First-principles data

With PET-OMAD-S (machine-learned potential), we obtain for Zr2AlIn in Pmmm (remark: without LO-TO splitting) a highest-frequency Γ mode without LO–TO splitting of 269 cm⁻¹. Calculations on Al2PSb in P3m1 with PET-OMAD-S (machine-learned potential) (remark: without LO-TO splitting) yield a highest-frequency Γ mode without LO–TO splitting of 399 cm⁻¹. Calculations on GaAgY2 in P4/mmm with PBEsol yield a ΔE_f of -0.5 eV per atom. With r2SCAN, we obtain for HfSnO4 in P-421m a ΔE_f of -2.8 eV per atom. With vdW-DF3-opt2, we obtain for CuGeAsSe in R3m a mean atomic volume of 22 Å^3/atom. Calculations on TaLa3O7 in C2221 with r2SCAN yield a mean atomic volume of 15 Å^3/atom. With PBEsol, we obtain for Hg3MgS4 in P3m1 a G_H of 15.85 GPa, a Young's modulus (Voigt–Reuss–Hill average) of 43.65 GPa, a stiffness matrix element C11 of 82.24 GPa, a stiffness matrix element C12 of 52.16 GPa, a stiffness matrix element C13 of 43.13 GPa and a stiffness matrix element C33 of 90.11 GPa. With r2SCAN, we obtain for MnFe in Pm-3m (remark: doubtful) an average DOS within approximately ±0.2 eV of the Fermi level of 0.829 states/eV per atom, a spin polarization around the Fermi energy of 92.27 % and a largest on-site spin moment of 3.267 μB. With PBEsol, we obtain for BeH2 in I-42d (uniaxially strained by -1.2% along [100]) a mean atomic volume of 7 Å^3/atom. In the lab, unstrained BeH2 (Ibam) shows a volume of 8.09 Å³/atom (diffraction). With PET-OMAD-S (machine-learned potential), we obtain for W2NbC2N in Amm2 (remark: without LO-TO splitting) a highest-frequency Γ mode without LO–TO splitting of 667 cm⁻¹. Calculations on Al5PtRu4 in P4/mmm (with the lattice vectors of Co4PtAl5) with r2SCAN yield a nearest-neighbor distance averaged over all atoms of 2.471 angstrom and a Ru-site bond length averaged over the 8 nearest neighbours of 2.474 angstrom. With PET-OMat-S+D3(BJ) (machine-learned potential), we obtain for AgHS in Aem2 (remark: doubtful: it relaxed to a cell whose proportions differ from the given one's by over 8%; without LO-TO splitting) a highest-frequency Γ mode without LO–TO splitting of 2377 cm⁻¹. With HSE06, we obtain for M'-type TaGdO4 (remark: without LO-TO splitting) a highest-frequency Γ mode without LO–TO splitting of 820 cm⁻¹. Calculations on Co2HfSi2 in I4/mmm (+3.6% shear strain between [100] and [001]) with PBEsol+DMFT yield a maximum long-time d-shell magnetic moment in the paramagnetic phase of 0.121 μB, a highest instantaneous on-site magnetic moment of the d electrons of 1.347 μB and a quasi-particle mass in units of the bare band mass of 1.234. With rVV10, we obtain for SP2O6F2 in P-3 a ΔE_f of -1.7 eV per atom. Calculations on AuNi2Pt3 in P4/mmm (pressurized to 10 GPa) with SevenNet-0 (machine-learned potential) yield a frequency of the lowest Γ-point optical mode (negative values denote imaginary frequencies) of 44.42 cm⁻¹. With HSE03, we obtain for InSiTe3 in P-31m ((0001) in-plane biaxial strain of +1.6%) a calculated minimum direct band gap of 1.160 eV. With r2SCAN, we obtain for 2H-GaSb a ΔE_f of -0.2 eV per atom. When GaSb (F-43m) is measured, the formation enthalpy is -41.9 kJ/mol. Calculations on Mo6Sn2O in P-3m1 with r2SCAN+rVV10 (remark: doubtful: it includes the strain energy of another functional's geometry) yield a ΔE_f of 0.0 eV per atom. Calculations on MgCdZn3Te5 in Imm2 with PET-MAD-S 1.6 (machine-learned potential) yield a G_H of 19.24 GPa, a Young's modulus (Voigt–Reuss–Hill average) of 50.12 GPa, an isotropic Poisson ratio (VRH) of 0.303, a longitudinal sound speed in the polycrystalline material of 3.602 km s⁻¹, an isotropic aggregate V_S of 1.916 km s⁻¹ and a Debye temperature from elastic constants of 203.4 K. Calculations on CdNi2AuN in P4/mmm with PET-OMat-S (machine-learned potential) yield a G_H of 29.12 GPa, a Young's modulus (Voigt–Reuss–Hill average) of 81.69 GPa, a stiffness matrix element C11 of 229.3 GPa, a stiffness matrix element C12 of 171.6 GPa, a stiffness matrix element C13 of 91.89 GPa and a stiffness matrix element C33 of 156.1 GPa. With HSE06, we obtain for LiRbO6 in C2/m a ΔE_f of -0.2 eV per atom. With AM05, we obtain for Ba3P2O8 in R-3m (+2.25% shear strain between [1-100] and [11-20]) a calculated minimum direct band gap of 5.274 eV. With LDA, we obtain for Sn2Si3 in R-3m an average DOS within approximately ±0.2 eV of the Fermi level of 0.031 states/eV per atom. Calculations on Sc2Se3 in C2/c with r2SCAN yield a ρ_calc of 4.473 g/cc, a nearest-neighbor distance averaged over all atoms of 2.674 angstrom, a lattice parameter a of 6.751 angstrom, a lattice parameter b of 11.50 angstrom, a c-axis lattice parameter of 6.642 angstrom and a ∠(a, c) of the conventional cell of 109.8 degrees. Measurements on Sc2Se3 (Sc2S3 type, orthorhombic, Fddd) find a density of 4.55 g/cm³ (298 K). Calculations on stannite ZnCu2SiTe4 ((100) in-plane biaxial strain of +2.4%) with BEEF-vdW yield a frequency of the lowest Γ-point optical mode (negative values denote imaginary frequencies) of 48.16 cm⁻¹. Calculations on AlZnBO4 in I-4 ((001) in-plane biaxial strain of -1.6%) with PBEsol yield a frequency of the lowest Γ-point optical mode (negative values denote imaginary frequencies) of 185.4 cm⁻¹, a ⟨ε_∞⟩ of 3.171, a direction-averaged n(0) of 1.781 and a refractive index difference n_e − n_o of 0.003. Calculations on NbAu3Se3Te in R3m with PBEsol yield a stiffness matrix element C13 of 24.87 GPa, a stiffness matrix element C33 of 48.10 GPa, a stiffness matrix element C44 of 21.58 GPa, an isotropic Poisson ratio (VRH) of 0.274, a longitudinal sound speed in the polycrystalline material of 2.747 km s⁻¹ and an isotropic aggregate V_S of 1.533 km s⁻¹. With vdW-DF3-opt2, we obtain for ZrRb2ClI3Br2 in Cm (uniaxially strained by +3% along [001]) a strain energy per atom of 1.920 meV atom⁻¹ and a uniaxial tensile stress (negative in compression) of 0.531 GPa. Calculations on Co5IrNi3 in P31m with r2SCAN yield a frequency of the lowest Γ-point optical mode (negative values denote imaginary frequencies) of 106.2 cm⁻¹. With PBEsol, we obtain for RbCsSe in P42/mmc a compression modulus of 14 GPa. With r2SCAN, we obtain for B19 IrW in Pmma ((001) in-plane biaxial strain of +0.8%) a calculated bandgap energy of 0.0 eV.